* hexagonal YZnSn (P63/mmc, no. 194), (0001) in-plane biaxial strain of -0.5%: HSE06 hybrid DFT (remark: doubtful) E(ε) − E(0) 0.534 meV/atom
* tetragonal Pd5Cu4 (I4/mmm, no. 139): GGA-PBEsol (remark: without LO-TO splitting) ω_max(Γ) 225 cm⁻¹
* orthorhombic Sr2Pd2Ag (Immm, no. 71): HSE06 hybrid DFT density of states within about 0.2 eV of the Fermi energy 0.271 states/eV per atom
* TiAl6 (C2/m): BEEF-vdW calculated band gap 0.00 eV
* hexagonal SiO2 (P6322, no. 182), under uniaxial strain of -0.8% in the [11-20] direction: GGA-PBEsol cell volume per atom 15.9 Å^3/atom; vs measured: unstrained SiO2 (P3221): volume 12.58 Å³/atom (298 K, diffraction)
* orthorhombic ordered TiCl1.5Br1.5 (Amm2, no. 38): BEEF-vdW formation energy -1.59 eV/atom
* C4Cl6 (C2/m), at 3 GPa: vdW-DF3-opt1 hole effective mass (harmonic mean over directions) 1.260 m0
* monoclinic CoAgCu2 (P2/m, no. 10): WC density of states within about 0.2 eV of the Fermi energy 0.828 states/eV per atom, mean Fermi velocity ⟨vF⟩ 3.112 10⁵ m/s, spin polarization near the Fermi level -60.89 %, largest on-site spin moment 1.484 μ_B
* tetragonal Fe4MnCoPt4Ni2 (P4mm, no. 99): GGA-PBEsol cell volume per atom 12.7 Å^3/atom
* orthorhombic Ti3MoCo2Si3 (Amm2, no. 38), under biaxial strain of +2% in the (001) plane, other dimensions fixed: HSE06 hybrid DFT density of states within about 0.2 eV of the Fermi energy 0.380 states/eV per atom, E(ε) − E(0) 14.70 meV/atom, average of the two in-plane principal stresses (tension taken as positive) 8.416 GPa
* FePd4Mn4 (C2/m): GGA-PBEsol (remark: not the ground state) mean distance d_avg of the 12 nearest atoms from the Mn site 2.717 Å
* rhombohedral LaCrO3 (R-3c, no. 167), (10-10) in-plane biaxial strain of -1.5%: GGA-PBEsol cell volume per atom 11.2 Å^3/atom; vs measured: unstrained LaCrO3 (R-3c): volume 11.79 Å³/atom (diffraction)
* monoclinic C10H8BrN3O2 (P21/m, no. 11), (001) in-plane biaxial strain of -2%: PET-OMAD-S+D3(BJ) (machine-learned potential) cell volume per atom 10.0 Å^3/atom; vs measured: unstrained C10H8BrN3O2 (P21/m): volume 11.25 Å³/atom (295 K, diffraction)
* orthorhombic In3S4 (Cmmm, no. 65), uniaxial strain ∥ [010]: -3%, transverse dimensions constant: BEEF-vdW density of states within about 0.2 eV of the Fermi energy 0.145 states/eV per atom, uniaxial tensile stress (negative in compression) -3.584 GPa
* rhombohedral NaLiTa2O6 (R3, no. 146), R3 atomic arrangement with 23% mixed pairs: DFT-LDA (remark: doubtful: it includes the strain energy of another functional's geometry) E − E(R3 order, 100% unlike pairs) 230.7 meV/atom
* monoclinic Sc4AlSiNO8 (P21/c, no. 14): r2SCAN meta-GGA polycrystalline shear wave velocity 4.489 km/s, Debye characteristic temperature from elastic data 662.1 K
* orthorhombic BaCd2Al (Cmcm, no. 63): BEEF-vdW formation energy -0.22 eV/atom
* tetragonal Co5Ir (P4/mmm, no. 123), (001) in-plane biaxial strain of -1.5%: DFT-LDA density of states within about 0.2 eV of the Fermi energy 1.369 states/eV per atom, spin polarization near the Fermi level -29.55 %, largest on-site spin moment 1.598 μ_B
* trigonal Ga4Al2As3P3 (P3m1, no. 156): r²SCAN+D3(BJ) cell volume per atom 21.4 Å^3/atom
* Cr2AsTe6 (P-31m), on the lattice of Cr2SbTe6: GGA-PBEsol density of states within about 0.2 eV of the Fermi energy 0.571 states/eV per atom, spin polarization near the Fermi level -8.05 %, largest on-site spin moment 2.623 μ_B, magnetocrystalline anisotropy energy (positive for an easy axis) -0.121 meV/atom, MCA energy density (+ easy axis, − easy plane) -0.731 MJ/m³, atomic orbital magnetic moment (most magnetic element) 0.011 μ_B
* tetragonal Gd2MoO2 (I4/mmm, no. 139), under uniaxial strain of +2% in the [001] direction: HSE06 hybrid DFT largest on-site spin moment 6.866 μ_B
* TlHgSbBr6 (P312): r2SCAN meta-GGA K0 16 GPa
* monoclinic BaPd2S4 (P21/m, no. 11), (001) in-plane biaxial strain of -0.8%: evGW0@PBEsol calculated band gap 1.61 eV
* tetragonal HgTaNi2 (P4/mmm, no. 123): SevenNet-l3i5 (machine-learned potential) K0 132 GPa